Computed values

WTe2 (No. 160), (0001) plane strained biaxially by +1.5% by rev-vdW-DF2 => volume per atom 26.3 Å3/atom
delafossite CuGaO2 (R-3m) by LDA => volume per atom 10.5 Å3/atom [experiment: volume = 11.32 Å³/atom (diffraction)]
P4Se3 (No. 62) by r2SCAN+D3(BJ) => lowest zone-center optical phonon frequency (negative if imaginary) 23.56 cm-1
LaHf2Cu3In6 (No. 12) by r²SCAN => avg. NN distance at the Cu site (12 neighbors) 3.090 Å
Nb4WMo3 (No. 123) by PET-MAD-S 1.6 (machine-learned potential) => shear modulus (VRH average) 60.68 GPa, Young's modulus (Voigt–Reuss–Hill average) 160.7 GPa, C11 256.9 GPa, C12 97.96 GPa, C13 99.56 GPa, C33 259.8 GPa
La3ZnAl3Si2 (P-62m) by TPSS (remark: doubtful: it includes the strain energy of another functional's geometry) => ΔEf -0.54 eV atom⁻¹
CsKAuP (No. 11) by AK13 (remark: doubtful) => harmonic average of the effective mass of holes over crystal directions 2.774 m_0
GaAsS4 (I-4) by r²SCAN (remark: without LO-TO splitting) => highest phonon wavenumber at q = 0 (without LO–TO splitting) 408 cm-1
LaAuGa6 (No. 123), (100) plane strained biaxially by -1% by HSE (remark: without LO-TO splitting) => highest phonon wavenumber at q = 0 (without LO–TO splitting) 262 cm-1
Sr2Pd3In (No. 166), constrained to the Ca2Pd3In lattice by GGA-PBEsol => density of states within about 0.2 eV of the Fermi energy 0.417 states/eV per atom
K2ScInO4 (P2/m) by GGA-PBEsol => shear modulus (VRH average) 56.96 GPa, Young's modulus (Voigt–Reuss–Hill average) 143.7 GPa, Poisson's ratio νH in the Hill approximation 0.261, aggregate compressional wave velocity VP 6.259 km/s, transverse wave speed cT in a polycrystalline solid 3.558 km/s
MgCdPd3Si (No. 160), uniaxially strained by -1.6% along [1-100] by r²SCAN (remark: without LO-TO splitting) => highest phonon wavenumber at q = 0 (without LO–TO splitting) 356 cm-1
LaYCu2O4 (No. 164), m/n superlattice, m = 1, n = 1 by GGA-PBEsol => ΔEf -2.34 eV atom⁻¹
TiZr4 (R-3m) by r²SCAN => density of states within about 0.2 eV of the Fermi energy 1.856 states/eV per atom, Drude plasma energy ħω_p averaged over directions 4.677 eV, intraband plasma frequency ωp (E ∥ ab) 4.800 eV, ħω_p,c 4.422 eV, ρ0λ averaged over transport directions 7.464 10⁻¹⁶ Ω m², (ρλ)_ab 7.036 10⁻¹⁶ Ω m²
LiZn2ScO4 (No. 121) by AM05 => volume per atom 12.0 Å3/atom
LaRh (P21/m) by HSE => density of states within about 0.4 eV of the Fermi energy 0.357 states/eV per atom
thortveitite-type Sc2Si2O7 by r²SCAN => low-frequency dielectric constant 9.8
Cu2CdSnS2Se2 (No. 42) by PET-MAD-S 1.6 (machine-learned potential) => bulk modulus B0 63 GPa
In2Ti2O7 (No. 12), -3% biaxial strain parallel to (001), zero out-of-plane strain by GGA-PBEsol => strain energy 26.11 meV per atom, mean in-plane stress (negative in compression) -10.79 GPa
4H-Ge, uniaxially strained by -0.8% along [11-20] by PET-OMat-S (machine-learned potential) => lowest zone-center optical phonon frequency (negative if imaginary) 47.19 cm-1
GaAlPAs (No. 160) by r²SCAN => theoretical density 3.901 g cm⁻³, average nearest-neighbour interatomic distance 2.389 Å, unit cell dimension a 3.936 Å, cell parameter along the c axis 19.28 Å, avg. NN distance at the Ga site (4 neighbors) 2.411 Å
Co2NiAl (No. 123), uniaxially strained by -2% along [110] by r2SCAN+rVV10 => density of states within about 0.2 eV of the Fermi energy 0.650 states/eV per atom, average Fermi velocity 2.601 10⁵ m/s, spin polarization near the Fermi level -63.15 %, maximum spin magnetic moment on a single atom 1.659 μ_B
La4Pd3O8 (No. 139) by MACE-MPA-0 (machine-learned potential) => lowest zone-center optical phonon frequency (negative if imaginary) -48.20 cm-1
ZrAgZn (No. 187) by LDA => volume per atom 16.6 Å3/atom
BaMnGa2Ge (No. 123), (100) plane strained biaxially by -1.2% by HSE (remark: without LO-TO splitting) => highest phonon wavenumber at q = 0 (without LO–TO splitting) 368 cm-1
Sr2InO3H (I4mm) by GGA-PBEsol => volume per atom 15.5 Å3/atom
MgAg2GeSe4 (No. 82), uniaxially strained by +0.8% along [100] by B1WC => volume per atom 25.1 Å3/atom
WPt3 (No. 221) by MACE-MPA-0 (machine-learned potential) => ΔEf -0.05 eV atom⁻¹
SnSSe (P-3m1) by RPA@r2SCAN => ΔEf -0.51 eV atom⁻¹
Li2CdI4 (No. 111) by HSE => volume per atom 37.7 Å3/atom
L12 Ti3Al by r²SCAN (remark: doubtful) => average Fermi velocity 1.781 10⁵ m/s
Sr2RuGa (No. 160), (0001) plane strained biaxially by -0.75% by HSE => density of states within about 0.2 eV of the Fermi energy 0.585 states/eV per atom, average Fermi velocity 5.013 10⁵ m/s, strain energy 1.197 meV per atom, mean in-plane stress (negative in compression) -0.917 GPa